Computed values

When AgBi3S6 (space group P-1) is calculated with LDA, the formation energy from the elements is -0.2 eV/atom.
When MgZnAl (space group Imma) is calculated with PET-OMAD-S (machine-learned potential), the bulk modulus B0 is 66 GPa.
We ran SCAN on chalcopyrite BeSiAs2 and found that its calculated band gap is 1.3 eV.
When Lu2PtPd (space group Fm-3m) is calculated with r2SCAN, the density is 13.59 g/cm³, the average nearest-neighbour interatomic distance is 2.957 angstrom, the length of lattice vector a is 6.828 angstrom and the mean distance d_avg of the 8 nearest atoms from the Lu site is 2.957 angstrom.
We ran HSE06 on rock-salt SnSe (space group Fm-3m) (ε_[111] = -3%, uniaxial) and found that its average volume per atom is 27 Å³ per atom. When unstrained SnSe (Fm-3m) is measured, the volume is 27.27 Å³/atom (diffraction).
We ran PET-OMAD-S (machine-learned potential) on Mg2Cd3S2Se3 (space group R3m) and found that its average volume per atom is 26 Å³ per atom.
We ran PBEsol on SnGe4C (space group I-4m2) (pressure: 3 GPa) and found that its N(E) within ~0.2 eV of EF is 0.244 states/eV per atom.
We ran HISS on Sc2InN (space group R-3m) (remark: without LO-TO splitting) and found that its highest optical phonon frequency at Γ is 466 cm-1.
We ran HSE06 on B2 NiMn (space group Pm-3m) (+1.5% uniaxial strain along [111]) and found that its magnetic moment is 2.5 Bohr magnetons per atom.
When hexagonal ZnS (sheared by +2.25% between the [1-100] and [0001] axes) is calculated with LDA, the wavenumber of the lowest-lying optical phonon at the Brillouin zone centre (negative if imaginary) is 68.05 cm-1.
When cotunnite-type CaCl2 is calculated with PBEsol, the total (electronic + ionic) dielectric constant is 14. In experiments on CaCl2 (deformed rutile, Pnnm), the static permittivity is 10.5.
We ran mBEEF on Y3InO (space group Pm-3m) and found that its formation energy from the elements is -1.6 eV/atom.